Compound & Space group & System & Functional & Remark & Result & lab value \\
\hline
Mg$_{2}$Pb$_{5}$S$_{7}$ & C2/m, #12 & Sb replacing S (SbS) (site 1 of 4), 1/21 substitution & TASK & doubtful: the moment doesn't fit the electron count, so bands are partly filled on this k-mesh & computed widest gap in the density of states around E$_{F}$ 1.016 eV; computed energy gap between occupied and unoccupied states 0.000 eV & - \\
Mg$_{3}$Zn$_{5}$S$_{8}$ & P3m1, #156 & N replacing S (NS) (site 5 of 8), 1/24 substitution & B3LYP & doubtful: the run may have ended in a false, metastable or unconverged electronic or spin state & computed widest gap in the density of states around E$_{F}$ 3.136 eV; computed energy gap between occupied and unoccupied states 0.000 eV; total magnetization of the cell 0.000 μ_B; largest local magnetic moment (spin contribution) 0.260 μ_B & - \\
SnPtS$_{3}$Se & Cm, #8 & - & vdW-DF-cx & - & computed widest gap in the density of states around E$_{F}$ 0.503 eV; computed energy gap between occupied and unoccupied states 0.503 eV & - \\
orthorhombic bismuth chromite & - & Sn replacing Bi (SnBi), 1/8 substitution & r2SCAN+rVV10 & not the ground state; doubtful & computed widest gap in the density of states around E$_{F}$ 0.494 eV & undoped BiCrO3 (C2/c): band gap = 2.7 eV (approximate value) \\
TiGe$_{3}$O$_{8}$ & Pmmm, #47 & - & OFR2 & - & computed widest gap in the density of states around E$_{F}$ 1.429 eV; computed energy gap between occupied and unoccupied states 1.429 eV & - \\
AgCd$_{2}$InSe$_{4}$ & I$\bar{4}$2m, #121 & Zr replacing In (ZrIn), 1/4 substitution & revPBE0 & doubtful: the moment doesn't fit the electron count, so bands are partly filled on this k-mesh & computed widest gap in the density of states around E$_{F}$ 1.700 eV; computed energy gap between occupied and unoccupied states 0.000 eV; total magnetization of the cell 0.750 μ_B; largest local magnetic moment (spin contribution) 0.471 μ_B & - \\
ZrV2O7 & Pa-3 & Pt substituting for Zr, 1 in 4 & HSEsol & - & computed widest gap in the density of states around E$_{F}$ 3.282 eV; computed energy gap between occupied and unoccupied states 3.282 eV & undoped ZrV2O7 (Pa-3): optical gap = 2.05 eV (ceramic, 298 K, UV-vis absorption) \\
In2Al5As4Sb3 & Cm & - & r2SCAN50 & - & computed widest gap in the density of states around E$_{F}$ 2.460 eV; computed energy gap between occupied and unoccupied states 2.460 eV & - \\
P$_{2}$WO$_{8}$ & C2/m, #12 & - & HSE06 & - & computed widest gap in the density of states around E$_{F}$ 3.622 eV; computed energy gap between occupied and unoccupied states 3.622 eV & - \\
zinc aluminum selenide (ZnAl$_{2}$Se$_{4}$) & I4$_{1}$/amd, #141 & - & r2SCAN0 & - & computed widest gap in the density of states around E$_{F}$ 3.421 eV; computed energy gap between occupied and unoccupied states 3.421 eV & ZnAl2Se4 (I-4): band gap = 3.52 eV (at 13 K, by optical spectroscopy, on a single crystal) \\
Cd$_{3}$Zn$_{4}$Te$_{7}$ & R3m, #160 & - & OFR2 & - & computed widest gap in the density of states around E$_{F}$ 0.941 eV; computed energy gap between occupied and unoccupied states 0.941 eV & - \\
tantala (Ta$_{2}$O$_{5}$) & Cmmm, #65 & - & DD-RSH-CAM & - & computed widest gap in the density of states around E$_{F}$ 4.733 eV; computed energy gap between occupied and unoccupied states 4.733 eV & Ta2O5 (Amm2): band gap = 4.0 eV (powder, diffuse reflectance) \\
orthorhombic copper zinc germanium sulfide & - & Ti replacing Cu (TiCu), 1/8 substitution & HSE06 & - & computed widest gap in the density of states around E$_{F}$ 1.217 eV; computed energy gap between occupied and unoccupied states 1.217 eV & undoped Cu2ZnGeS4 (orthorhombic, Pmn21): band gap = 2.04 eV \\
rock-salt CdS & Fm-3m & - & GW (G0W0@HSE06) & doubtful & computed widest gap in the density of states around E$_{F}$ 1.236 eV; computed energy gap between occupied and unoccupied states 1.236 eV & CdS (wurtzite, zincblende): band gap = 2.42 eV (300 K, direct) \\
MgCd$_{3}$Te$_{4}$ & Cm, #8 & Sb replacing Te (SbTe) (site 3 of 4), 1/24 substitution & PBEsol & - & computed widest gap in the density of states around E$_{F}$ 0.896 eV; computed energy gap between occupied and unoccupied states 0.000 eV & - \\
MgCdSeTe & R3m & Zn substituting for Cd, 12.5% Zn & HSE06 & - & computed widest gap in the density of states around E$_{F}$ 1.851 eV; computed energy gap between occupied and unoccupied states 1.851 eV & - \\
MgCd4SeTe4 & Cm & neutral H interstitial, 30-atom cell & HSE06 & - & computed widest gap in the density of states around E$_{F}$ 1.203 eV; total magnetization of the cell 1 μ_B; largest local magnetic moment (spin contribution) 0.140 μ_B & - \\
NaSrLaBr$_{6}$ & P3, #143 & neutral Br interstitial (Br$_\text{i}$), 27-atom simulation cell & GAM & doubtful & computed widest gap in the density of states around E$_{F}$ 0.609 eV & - \\
CaH$_{2}$O$_{2}$ & P$\bar{3}$m1, #164 & - & r2SCAN+D3(BJ) & - & computed widest gap in the density of states around E$_{F}$ 5.005 eV; computed energy gap between occupied and unoccupied states 5.005 eV & - \\
In$_{3}$GaSb$_{4}$ & P$\bar{4}$m2, #115 & - & HSE06 & - & computed widest gap in the density of states around E$_{F}$ 0.298 eV; computed energy gap between occupied and unoccupied states 0.298 eV & - \\
CsRbAu$_{2}$ & Fm$\bar{3}$m, #225 & - & BLYP & - & computed widest gap in the density of states around E$_{F}$ 0.819 eV; computed energy gap between occupied and unoccupied states 0.819 eV & - \\
AlBN$_{2}$ & P3m1, #156 & - & revTPSS & - & computed widest gap in the density of states around E$_{F}$ 4.187 eV; computed energy gap between occupied and unoccupied states 4.187 eV & - \\
Cd$_{2}$ZnS$_{3}$ & Cm, #8 & - & r2SCAN+D3(BJ) & - & computed widest gap in the density of states around E$_{F}$ 1.826 eV; computed energy gap between occupied and unoccupied states 1.826 eV & - \\
Sn4S3Se5 & P3m1 & - & DSH & - & computed widest gap in the density of states around E$_{F}$ 1.641 eV; computed energy gap between occupied and unoccupied states 1.641 eV & - \\